PtC8H12S4 (P-1): calculated and measured properties

Volume
- calculated, r2SCAN+rVV10: 11.15 Å³/atom
- experiment: 11.54 Å³/atom (100 K, diffraction)